Simulation summary

Crystal  Space group  Case  Functional  Remark  Result  expt.
Cr2Fe  P-3m1, #164  -  r²SCAN  -  density of states N(E) averaged over approximately EF ± 0.2 eV 0.767 states/eV per atom; average vF 3.538 10⁵ m/s; spin polarization around the Fermi energy 40.84 %; maximum local spin moment 2.474 Bohr magnetons; total energy with respect to the Fmmm structure 64.73 meV per atom  -
CuFeSb  P4/nmm, #129  -  HSE06  -  density of states N(E) averaged over approximately EF ± 0.2 eV 0.203 states/eV per atom; spin polarization around the Fermi energy 22.46 %; maximum local spin moment 2.916 Bohr magnetons  ordered moment 1.5 μB (for Fe, neutron powder diffraction)
CuPt-ordered In2AsSb  -  P = 6 GPa  r2SCAN+D3(BJ)  -  density of states N(E) averaged over approximately EF ± 0.2 eV 0.013 states/eV per atom  -
RuPtRhAl  F-43m, #216  -  r²SCAN  doubtful: the average over energy may be far from the value at the Fermi level itself, and can even change the other way  density of states N(E) averaged over approximately EF ± 0.2 eV 1.410 states/eV per atom  -
Ti2Ag  I4/mmm, #139  -2.25% strain along [001], no Poisson relaxation  PBEsol  -  density of states N(E) averaged over approximately EF ± 0.2 eV 0.637 states/eV per atom; average vF 3.471 10⁵ m/s  -
B2 IrAl  Pm-3m  +1.5% biaxial strain in the (111) plane  LDA  doubtful  density of states N(E) averaged over approximately EF ± 0.2 eV 0.322 states/eV per atom; average vF 4.066 10⁵ m/s  -
AgAuNiSn  P3m1, #156  P = 5 GPa  LDA  -  density of states N(E) averaged over approximately EF ± 0.2 eV 0.409 states/eV per atom  -
NbPtS2Se2  Pm, #6  P = 3 GPa  r2SCAN+D3(BJ)  -  density of states N(E) averaged over approximately EF ± 0.2 eV 0.459 states/eV per atom  -